Computed values

LDA+U predicts that marcasite-type FeSe2 (space group Pnnm) has a theoretical E$_{g}$ (direct) of 1.439 eV.
In the lab, GaN (P63mc) at ambient pressure shows a highest zone-centre phonon of 692 cm⁻¹ (300 K, inelastic x-ray scattering). GGA-PBEsol gives wurtzite GaN (under an applied pressure of 8 GPa) (remark: without LO-TO splitting) a highest-frequency Γ mode without LO–TO splitting of 713 cm-1.
r2SCAN meta-GGA predicts that LaNbInC (space group P63mc) has a formation enthalpy of -0.38 eV/atom.
GGA-PBE predicts that double perovskite Ba$_{2}$LaIrO$_{6}$ (space group R$\bar{3}$) ((0001) plane strained biaxially by -1.2%) has a lattice strain perpendicular to the (0001) planes of 1.718 %.
HSEsol gives MoV$_{3}$O$_{8}$ (space group C2/m) a theoretical band gap of 0.00 eV.
PBE+D3(BJ) predicts that Sn$_{2}$SSe$_{2}$Te (space group P3m1) (under an applied pressure of 2 GPa) has a near-Fermi-level density of states (DOS, window half-width ≈ 0.2 eV) of 0.480 states/eV per atom.
r2SCAN meta-GGA gives hcp Sc (space group P63/mmc) (+2.25% biaxial strain in the (10-10) plane) a near-Fermi-level density of states (DOS, window half-width ≈ 0.2 eV) of 2.042 states/eV per atom, an average Fermi velocity of 2.240 10⁵ m/s, a strain energy per atom of 7.991 meV/atom and a mean biaxial stress (tension positive) of 2.123 GPa.
When CuInO2 (R-3m) is measured, the volume is 13.60 Å³/atom (diffraction). PBEsol+U gives 2H delafossite CuInO$_{2}$ a V/N of 13.6 Å3/atom.
Experimentally, Cs2LiYCl6 (Fm-3m) has a volume of 28.82 Å³/atom (diffraction). PET-OMat-S+D3(BJ) (machine-learned potential) gives elpasolite Cs$_{2}$LiYCl$_{6}$ (space group Fm$\bar{3}$m) a V/N of 28.4 Å3/atom.
DFT-LDA predicts that WMo$_{4}$ (space group I4/m) ((100) plane strained biaxially by +1.5%) has a near-Fermi-level density of states (DOS, window half-width ≈ 0.2 eV) of 0.583 states/eV per atom, a strain energy per atom of 9.901 meV/atom and a mean biaxial stress (tension positive) of 7.244 GPa.
GGA-PBE gives SrYPt$_{4}$C$_{4}$ (space group F222) (remark: doubtful: it includes the strain energy of another functional's geometry) a formation enthalpy of 0.27 eV/atom.
DFT-LDA predicts that AlB$_{7}$P$_{8}$ (space group P$\bar{6}$m2) (under an applied pressure of 3 GPa) has a theoretical band gap of 0.00 eV.
DFT-LDA predicts that 1T-PtTe$_{2}$ (remark: doubtful) has an average Fermi velocity of 5.631 10⁵ m/s.
GGA-PBEsol predicts that BaSrHfPbO6 (space group Pmm2) has a theoretical E$_{g}$ (direct) of 1.917 eV.
DFT-LDA predicts that CsTlF3 (space group Fm-3m) (+1% biaxial strain in the (001) plane) has a crystallographic density D$_{x}$ of 6.363 g/cm^3, an average nearest-neighbor distance of 2.423 Å, a smallest first-neighbour distance of cesium of 3.311 Å, a distance from cesium to the furthest atom in its first coordination sphere of 3.334 Å and a lattice strain perpendicular to the (001) planes of -0.493 %.
Experiment gives unstrained SiO2 (phase not stated) a band gap of 9.0 eV (indirect). PBE0@PBE predicts that high quartz (SiO$_{2}$) ((0001) plane strained biaxially by +1.5%) has a theoretical band gap of 8.09 eV.
PET-OMat-S (machine-learned potential) gives CeNi4Cd (space group F-43m) (+1.5% uniaxial strain along [001]) a lowest optical-branch frequency at the BZ center (negative for an imaginary mode) of 105.1 cm-1.
GGA-PBE predicts that LaCo$_{4}$Ni$_{6}$Ge$_{2}$ (space group P4/nmm) has a formation enthalpy of -0.20 eV/atom.
Experiment gives unstrained HfO2 (phase not stated) an electronic permittivity of 4 (refractive index squared). GGA-PBE gives anatase HfO$_{2}$ ((001)-plane biaxial strain: -3%, cell clamped out of plane) a lowest optical-branch frequency at the BZ center (negative for an imaginary mode) of 78.12 cm-1 and an ε$_{∞}$ (isotropic average) of 4.069.
PBE+D3(BJ) gives WMo$_{3}$S$_{5}$Se$_{3}$ (space group Pm) (uniaxial strain ∥ [010]: +1%) a lowest optical-branch frequency at the BZ center (negative for an imaginary mode) of 30.48 cm-1, an ε$_{∞}$ (isotropic average) of 13.06 and a directionally averaged long-wavelength refractive index of 3.614.
When unstrained BN (hexagonal, P63/mmc) is measured, the band gap is 5.96 eV (indirect). r2SCAN meta-GGA predicts that hexagonal BN ((0001)-plane biaxial strain: -3%, cell clamped out of plane) has a theoretical band gap of 4.45 eV.
PBE0@PBE predicts that GeSi$_{3}$O$_{8}$ (space group Immm) (under an applied pressure of 6 GPa) has a theoretical E$_{g}$ (direct) of 6.943 eV.
WC predicts that CuZrH6 (space group R-3m) has a near-Fermi-level density of states (DOS, window half-width ≈ 0.2 eV) of 0.159 states/eV per atom.
GGA-PBE predicts that Pt$_{4}$Bi$_{7}$Sb (space group R3) (shear strain of +1.8% between the [1$\bar{1}$00] and [11$\bar{2}$0] directions) has a near-Fermi-level density of states (DOS, window half-width ≈ 0.4 eV) of 0.388 states/eV per atom, a strain energy per atom of 0.788 meV/atom and a shearing stress of 0.510 GPa.
GGA-PBEsol predicts that SiSn (space group R3m) has a unit-cell edge length a of 4.236 Å, a lattice parameter c of 72.76 Å, a crystallographic density D$_{x}$ of 4.526 g/cm^3, an average nearest-neighbor distance of 2.594 Å and a closest interatomic contact involving tin of 2.593 Å.
MACE-MPA-0 (machine-learned potential) gives Ge2Sb2Te5 (space group Cm) (-1% biaxial strain in the (001) plane) a V/N of 32.1 Å3/atom.
GGA-PBE gives Sr$_{2}$ZnN$_{2}$ (space group I4/mmm) (remark: doubtful: it includes the strain energy of another functional's geometry) a formation enthalpy of -0.55 eV/atom.
DFT-LDA predicts that In$_{2}$Al$_{2}$N$_{3}$P (space group Pmm2) ((001) plane strained biaxially by +0.75%) has a near-Fermi-level density of states (DOS, window half-width ≈ 0.2 eV) of 0.073 states/eV per atom.
r2SCAN meta-GGA gives Ge$_{2}$SbAuTe$_{5}$ (space group P3m1) a near-Fermi-level density of states (DOS, window half-width ≈ 0.2 eV) of 0.625 states/eV per atom.
GGA-PBE predicts that CaMnS2 (space group I41/amd) (remark: doubtful) has a hole effective mass (harmonic mean over directions) of 0.658 m0 and a maximum local spin moment of 4.282 μ_B.
GGA-PBE gives tetragonal BaTiO$_{3}$ (space group P4mm) a ΔE (vs. Pm$\bar{3}$m phase) of -10.13 meV/atom.
HSE06@PBE gives Cs$_{2}$LiIrC$_{6}$N$_{6}$ (space group Fm$\bar{3}$m) ((001) plane strained biaxially by +1.2%) a theoretical band gap of 6.58 eV.